At the r2SCAN level, As6GaIn5 (C222, No. 21) shows a ΔEf of -0.39 eV atom⁻¹. According to SOGGA, HfZn3 (Pm-3m) has an incompressibility of 119 GPa. According to r2SCAN, CdMg2O3 (P-3m1, No. 164) has a minimum optical phonon frequency ω_min at the Γ point (imaginary modes negative) of 133.4 cm-1, an isotropic average of the lattice thermal conductivity tensor at room temperature of 10.66 W m⁻¹ K⁻¹, an in-plane (⊥ c) lattice thermal conductivity at room temperature of 11.77 W m⁻¹ K⁻¹ and a mean κ_lat of the monoisotopic crystal at room temperature of 11.02 W m⁻¹ K⁻¹. According to r2SCAN, Cu3La2Ru (R-3m, No. 166) has a volume per atom of 18.0 Å3/atom. At the LDA level, FO3SeTl (P21/m, No. 11) shows a ΔEf of -1.08 eV atom⁻¹. At the HSE06 level, LaLuNi6Cu4 (P6/mmm) shows a volume per atom of 14.1 Å3/atom. According to HSE06, NiSiSr (P4/nmm, No. 129) has an elastic constant C33 of 36.06 GPa, an elastic constant C44 of 16.29 GPa, a Poisson's ratio (Hill) of 0.205, an aggregate compressional wave velocity VP of 3.799 km/s, an isotropic aggregate VS of 2.314 km/s and an elastic-constant Debye temperature TD of 265.5 K. At the N12 level, HgPbS2 (P-4m2) (at 2 GPa) shows a volume per atom of 29.0 Å3/atom. According to PBEsol, Bi2Mg4RbSb (P4/mmm, No. 123) has a volume per atom of 31.3 Å3/atom. According to SevenNet-0 (machine-learned potential), AlNbO4 (P21/c, No. 14) has an incompressibility of 206 GPa. At the r2SCAN+D3(BJ) level, As2Ga6InN5 (R3m, No. 160) (remark: doubtful: it includes the strain energy of another functional's geometry) shows a ΔEf of -0.33 eV atom⁻¹. At the revPBE0 level, Ga2In2Se3Te (R3m, No. 160) shows a calculated band-gap energy of 1.83 eV. At the r2SCAN level, Ge3Sn (P3m1) shows a DOS within ~0.2 eV of EF of 0.145 states/eV per atom. At the LDA level, AlPt3Ta (Cmcm, No. 63) shows a volume per atom of 15.2 Å3/atom. According to PBEsol, B2MgO4 (Cccm, No. 66) has a conduction-band effective mass of 0.57 m_0. At the HSE06 level, B2BaHfO6 (R-3, No. 148) (+1% uniaxial strain along [11-20]) shows a lattice constant c of 17.08 angstrom, a density of 5.473 g cm⁻³, a ⟨dNN⟩ of 1.583 angstrom, a minimum first-shell distance around B of 1.369 angstrom, a d_max from B to its first coordination shell of 1.371 angstrom and a mean transverse strain ε_trans of -0.379 %. According to r2SCAN, LaO10Pd4Y3 (Pm, No. 6) (-2.4% biaxial strain in the (001) plane) has an a-axis length of 6.320 angstrom, a b-axis length of 5.379 angstrom, a lattice constant c of 6.680 angstrom, a density of 7.251 g cm⁻³, a ⟨dNN⟩ of 2.082 angstrom and a minimum first-shell distance around Pd of 2.001 angstrom. According to PBEsol, Cu2CdGeS4 (I-42m) (remark: without LO-TO splitting) has a highest Γ-point phonon frequency of 369 cm-1. In the lab, Cu2CdGeS4 (Pmn21) shows a highest zone-centre phonon of 388 cm⁻¹ (powder, 295 K, micro-Raman). According to PET-OMat-S+D3(BJ) (machine-learned potential), K2SeSnTe (P21/m, No. 11) has a volume per atom of 38.2 Å3/atom. According to MS0, HfO6PtSr2 (C2/m, No. 12) has a volume per atom of 12.9 Å3/atom. At the HSE06 level, Pb3SSeTe3Zn2 (Cm, No. 8) shows a volume per atom of 32.6 Å3/atom. At the PBEsol level, HgS (P63mc, No. 186) shows a volume per atom of 25.4 Å3/atom. Experimentally, HgS (F-43m) has a volume of 25.05 Å³/atom (diffraction). According to SevenNet-l3i5+D3(BJ) (machine-learned potential), α-Cl2Mg (R-3m, No. 166) (+3.6% shear strain between [1-100] and [11-20]) (remark: without LO-TO splitting) has a highest Γ-point phonon frequency of 333 cm-1. At the HISS level, Mg2Y (P6/mmm, No. 191) shows a volume per atom of 27.1 Å3/atom. Experiment gives Mg2Y (P63/mmc) a volume of 25.65 Å³/atom (diffraction). According to HSE06+BSE, CS2 (Cmce, No. 64) (at 1.5 GPa) has a lowest direct exciton binding energy of 1.848 eV and an energy of the lowest optically active exciton of 3.211 eV. At the GW (G0W0 from r2SCAN) level, CaO3Si (Imma, No. 74) shows a calculated band-gap energy of 6.76 eV. At the AK13 level, AuClCs3I2K (Pm, No. 6) (remark: doubtful) shows an orientationally averaged effective hole mass (harmonic average) of 3.097 m_0. According to r2SCAN, Ba6S5Te (C2/m, No. 12) (+6.75% shear strain between [001] and [010]) has a ⟨dNN⟩ of 3.156 angstrom, a minimum first-shell distance around S of 3.101 angstrom and a d_max from S to its first coordination shell of 3.366 angstrom. At the PET-OMat-S (machine-learned potential) level, Pt2AuCu (P4/mmm) shows a polycrystalline shear modulus in the Voigt-Reuss-Hill approximation of 37.69 GPa, an E_Hill of 105.5 GPa, an elastic constant C11 of 203.3 GPa, an elastic constant C12 of 171.1 GPa, an elastic constant C13 of 153.4 GPa and an elastic constant C33 of 219.9 GPa. At the HSE06 level, hexagonal diamond Si (P63/mmc) (+1% biaxial strain in the (11-20) plane) shows a calculated direct band gap of 1.635 eV, an elastic strain energy of 2.839 meV per atom and an average of the two in-plane principal stresses (tension taken as positive) of 2.236 GPa. When unstrained Si (diamond, Fd-3m) is measured, the smallest direct gap is 3.4 eV (approximate). According to r2SCAN, CoMn3 (P63/mmc, No. 194) (remark: doubtful: a missing or small moment may come from starting with too little spin, or none) has a ΔEf of 0.38 eV atom⁻¹. At the HSE06 level, rock-salt TiC (Fm-3m) (+1.5% uniaxial strain along [110]) shows a minimum optical phonon frequency ω_min at the Γ point (imaginary modes negative) of 503.7 cm-1.